NiSeO3·2H2O (P21/c): calculated and measured properties

Density: calculated: r²SCAN+U 3.53 g/cm³ | lab: 3.416 g/cm³ (298 K); 3.51 g/cm³ (ahlfeldite); 3.37 g/cm³ (ahlfeldite, measured specific gravity)
Formation energy: calculated: r²SCAN+U -1.107 eV/atom | lab: -271.11 kcal/mol for NiSeO3(H2O)2, or -1.0688 eV/atom (formation enthalpy, 298 K); -1109.3 kJ/mol for NiSeO3(H2O)2, or -1.0452 eV/atom (formation enthalpy, 298.15 K, crystalline, solution calorimetry); -275 kcal/mol for NiSeO3(H2O)2, or -1.084 eV/atom (formation enthalpy, 298 K, crystalline form)
Volume: calculated: r²SCAN+U 9.48 Å³/atom | lab: 9.51 Å³/atom (diffraction)